AlB5As6 (Pm) by HSE06@PBE -> theoretical Eg (direct) 1.395 eV
Cs2AgInF6 (Fm-3m), in the unit cell of Cs2NaInF6 by PBE0 -> theoretical Eg (direct) 4.665 eV
Heusler MnNi2Sn by DFT (PBEsol) -> enthalpy of formation -0.2 eV atom⁻¹; vs experimental value: formation enthalpy = -118.8 kJ/mol, or -0.3078 eV/atom (298 K, direct reaction calorimetry)
InAlPAs (R3m) by DFT (PBEsol) -> average volume per atom 24 Å3/atom
RhCo (P-6m2), +2.4% (10-10) biaxial strain, out-of-plane dimension fixed by DFT (PBEsol) (remark: without LO-TO splitting) -> ω_max(Γ) 238 cm-1
Pb2TiSnO6 (Pmm2) by SCAN -> theoretical Eg (direct) 2.686 eV
HfAu2 (I4/mmm) by r2SCAN meta-GGA (remark: without LO-TO splitting) -> ω_max(Γ) 145 cm-1
AuCuSn2 (P-3m1), (0001) biaxial strain, ε = -1.5% by PET-OMat-S (machine-learned potential) -> average volume per atom 21 Å3/atom
InGa2As3 (Imm2) by DFT (PBEsol) (remark: without LO-TO splitting) -> ω_max(Γ) 263 cm-1
Al3BN2As2 (Pmm2) by DFT (PBEsol) -> ρ 4.106 g/cm³, mean nearest-neighbor separation 1.937 Å, lattice parameter a 2.933 Å, lattice constant b 3.580 Å, c lattice constant 10.38 Å, average N-site bond length (4 nearest neighbors) 1.852 Å
ordered In0.5Ga0.5S (R3m), +2% (0001) biaxial strain, out-of-plane dimension fixed by MACE-MPA-0+D3(BJ) (machine-learned potential) -> E_strained − E_unstrained 6.213 meV atom⁻¹, average in-plane stress (σxx + σyy)/2 (tensile > 0) 1.949 GPa
Al3NP2 (P3m1), (0001) biaxial strain, ε = -1.5% by r2SCAN meta-GGA -> E_strained − E_unstrained 5.399 meV atom⁻¹, average in-plane stress (σxx + σyy)/2 (tensile > 0) -3.432 GPa
ordered InP0.5As0.5 (P3m1) by HSE06@PBE -> theoretical Eg (direct) 0.910 eV
Mo2CoNiSi2 (R-3m), +0.75% strain applied along the [11-20] axis by DFT (PBEsol) -> average DOS within approximately ±0.2 eV of the Fermi level 0.666 states/eV per atom, E_strained − E_unstrained 0.295 meV atom⁻¹, uniaxial stress (+ tensile, − compressive) 1.088 GPa
Sn6O (P-31c) by GFN1-xTB (tight binding) (remark: without LO-TO splitting) -> ω_max(Γ) 383 cm-1
Ni2Cu3Al5 (P4/mmm) by SevenNet-l3i5 (machine-learned potential) (remark: doubtful: it relaxed to a cell whose proportions differ from the given one's by over 8%) -> K0 138 GPa